First-principles data

Calculations on tetragonal Cl5 K2 O1 W1 (space group I4mm, No. 107) with r2SCAN yield a volume per atom of 25 Å3/atom.

Calculations on orthorhombic Mo1 P3 Sn1 Ta3 (space group Amm2, No. 38) with PBEsol yield a volume per atom of 16 Å3/atom.

With PBEsol, we obtain for tetragonal H2 K2 Pd1 (space group I4/mmm, No. 139) a volume per atom of 20 Å3/atom.

With PBEsol, we obtain for tetragonal Be1 Bi4 Cd1 Si2 (space group I-4, No. 82) a volume per atom of 30 Å3/atom.

With PET-OMat-S (machine-learned potential), we obtain for cubic Ga1 Li1 Rh2 (space group Fm-3m, No. 225) a volume per atom of 13 Å3/atom.

Measurements on unstrained TiO2 (P42/mnm) find a volume of 10.40 Å³/atom (diffraction). With mBEEF, we obtain for columbite TiO2 (uniaxial [010] strain of +1.2%) a volume per atom of 10 Å3/atom.

Calculations on Zr3Si4C7 (space group R3m) with PBEsol yield a volume per atom of 13 Å3/atom.

Experiment gives Cu (Fm-3m) a volume of 11.58 Å³/atom (diffraction). Calculations on 9R Cu with LDA yield a volume per atom of 11 Å3/atom.